First-principles data

- tetragonal Ba3V2O7 (I4/mmm, No. 139): SevenNet-0 (machine-learned potential) lowest optical phonon at the zone centre (negative if imaginary) 45.80 cm⁻¹
- ThAu2 (P6/mmm), at 3 GPa: DFT (r2SCAN) lattice constant a 4.755 Å, lattice constant c 3.395 Å, density 15.64 g/cm³, mean distance to the nearest neighbour 2.906 Å, shortest distance from Au to its first shell of neighbours 2.745 Å, longest distance from Au to its first shell of neighbours 2.745 Å; vs expt.: ThAu2 (P6/mmm) at ambient pressure: a = 4.747, c = 3.421 Å (diffraction)
- trigonal HfSnS3Se (P3m1, No. 156), [1-100] axis strained uniaxially by -1.2%: GW (G0W0@LDA) theoretical band gap 0.92 eV
- AlB2-type hafnium diboride (P6/mmm, No. 191), under uniaxial strain of +3% in the [0001] direction, other dimensions fixed: PET-OMat-S (machine-learned potential) energy relative to the unstrained cell 11.31 meV/atom, uniaxial stress, positive in tension 11.69 GPa
- Sr2RuNbO6 (P4/mmm): DFT (PBE) lattice constant a 4.032 Å, lattice constant c 7.976 Å, density 5.958 g/cm³, mean distance to the nearest neighbour 2.137 Å, shortest distance from Ru to its first shell of neighbours 2.016 Å, longest distance from Ru to its first shell of neighbours 2.032 Å
- Sn3SiC2 (P3m1), +1.2% biaxial strain in the (0001) plane: DFT (LDA) density of states within about 0.2 eV of the Fermi level 0.310 states/eV per atom
- TiSnS2Se2 (P3m1), on the lattice of HfSnS2Se2: PBE+D3(BJ) mean distance to the nearest neighbour 2.574 Å, mean distance from the Ti site to its 6 nearest neighbours 2.544 Å
- orthorhombic Sc3Y2N5 (Immm, No. 71): DFT (PBEsol) shear modulus (Hill average) 143.4 GPa, Young's modulus (Hill average) 344.4 GPa
- theta-Al2Cu, +2% isotropic strain within the (001) plane: DFT (PBEsol) (remark: doubtful: the k-mesh, or the interpolation on it, may be too coarse) density of states within about 0.2 eV of the Fermi level 0.325 states/eV per atom
- rhombohedral Sc3GaAlN5 (R3m, No. 160): MACE-MPA-0 (machine-learned potential) shear modulus (Hill average) 122.8 GPa, Young's modulus (Hill average) 308.9 GPa, elastic constant C11 412.9 GPa, elastic constant C12 141.2 GPa, elastic constant C13 89.44 GPa, elastic constant C33 445.4 GPa
- orthorhombic BaScInSi2 (Cmmm, No. 65), -2.4% isotropic strain within the (001) plane: DFT (PBE) lattice constant a 10.71 Å, lattice constant b 11.77 Å, lattice constant c 3.933 Å, density 4.733 g/cm³, mean distance to the nearest neighbour 2.766 Å, shortest distance from Sc to its first shell of neighbours 2.768 Å
- orthorhombic Ag5CdAl2 (Pmm2, No. 25): PET-OMAD-S (machine-learned potential) formation energy -0.09 eV/atom